DFT results

When Nb2MnFeRuSi in P21/m is calculated with DFT (r2SCAN), the average vacancy-set energy is 2.51 eV.
We ran hybrid DFT (HSE06) on trigonal AlCaF4H2Na in P321 and found that its calculated direct gap E_g^dir is 5.08 eV.
When trigonal Li2Mg2O9W2 in P3c1 is calculated with DFT (r2SCAN), the bulk modulus is 114 GPa.
When orthorhombic Ge3Hf2Sc2Zr in Cmcm is calculated with DFT (r2SCAN), the net magnetic moment μ is 0.00 μ_B/atom.
When a neutral Al vacancy in Al4SbAs3 in P-43m is calculated with r2SCAN+rVV10, the ΔM_tot per vacancy is 0.00 Bohr magnetons.
When orthorhombic S3SeW2 in Pbcm is calculated with the study of doping limits (r2SCAN+rVV10, against HSE06's band edges), the depth of the n-type pinning level below the bottom of the conduction band is -0.98 eV.
We ran hybrid DFT (HSE06) on rhombohedral barium bismuthate and found that its calculated direct gap E_g^dir is 1.82 eV.
We ran DFT (PBEsol) on Pd5Hg2Ge in P4/mmm and found that its V/N is 15.7 Å³ per atom.
We ran DFT (r2SCAN) on sulvanite Cu3VS4 in P-43m and found that its E_form is -0.72 eV/atom.
We ran r2SCANh on triclinic In7MgO32SV7 in P1 and found that its crystallographic density D_x is 4.53 g/cc and its decomposition energy (negative if stable) is 18 meV per atom.
When monoclinic HfN5Ti5 in C2/m is calculated with DFT (r2SCAN), the net magnetic moment μ is 0.00 μ_B/atom.
We ran DFT (r2SCAN) on an orthorhombic Pd6Sn9Zr5(100) slab in P2221 (slab: large) and found that its r2SCAN-calculated adsorption energy E_ads for CO is -0.21 eV.
When Fe4GaAl3 in Cmmm is calculated with DFT (r2SCAN), the crystallographic density D_x is 6.00 g/cc, the decomposition energy (negative if stable) is 53 meV per atom, the cohesive energy (E_coh) is 4.20 eV/atom and the N(E_F) is 0.40 per eV per atom.
We ran DFT (r2SCAN) on rhombohedral N10O6Re4Si5Zn3 in R3m (no spin) and found that its bulk modulus is 269 GPa.
We ran DFT (r2SCAN) on tetragonal AgAu11Cu10Pd2 in P4mm and found that its crystallographic density D_x is 14.56 g/cc, its decomposition energy (negative if stable) is 29 meV per atom, its cohesive energy (E_coh) is 3.71 eV/atom and its N(E_F) is 0.25 per eV per atom.
We ran DFT (r2SCAN) on UPt2Si2 in P4/nmm and found that its V/N is 17.5 Å³ per atom. In experiments on it, the volume is 17.07 Å³/atom (diffraction).